Simulation summary

Mg2GeZn2O5 in R3m / GGA-PBEsol / average volume per atom: 12.6 Å3/atom
BiKSe2 in R3m, under an applied pressure of 6 GPa / GGA-PBEsol / average volume per atom: 26.4 Å3/atom [measured: BiKSe2 (R-3m) at ambient pressure: volume = 30.22 Å³/atom (298 K, diffraction)]
Zn2PdMg in I4/mmm / optB86b-vdW / average volume per atom: 14.9 Å3/atom
ZnHg3SeTe3 in Pmm2, +2.4% biaxial strain parallel to (001) / rev-vdW-DF2 / average volume per atom: 33.8 Å3/atom
Ru3Nb2Hf in P4/mmm / BEEF-vdW / average volume per atom: 16.4 Å3/atom
ZnSnP2 in P-4m2, at 2 GPa / GGA-PBEsol / average volume per atom: 21.7 Å3/atom
Ca4PBiO in I4mm / r²SCAN / average volume per atom: 24.5 Å3/atom
NiCN2 in P-6m2 / GGA-PBEsol / average volume per atom: 9.3 Å3/atom [measured: NiCN2 (P63/mmc): volume = 9.98 Å³/atom (293 K, diffraction)]
PtV2 in Fmmm / rev-vdW-DF2 / average volume per atom: 14.0 Å3/atom
ordered Sc0.2Ga0.8N in I4/m / HSE06 / average volume per atom: 9.8 Å3/atom
YO in P63/mmc / r²SCAN / average volume per atom: 14.0 Å3/atom
SnHgAg2Se3S in Cm / BEEF-vdW / average volume per atom: 29.1 Å3/atom
CdHg2Zn2Se5 in I-4m2 / rVV10 / average volume per atom: 27.7 Å3/atom
GaAg2BSe4 in I-4 / HSE06 / average volume per atom: 22.1 Å3/atom
AgPt4Sr in F-43m / HISS / average volume per atom: 18.4 Å3/atom
MoCr3ZrHf in R3m / GGA-PBEsol / average volume per atom: 15.3 Å3/atom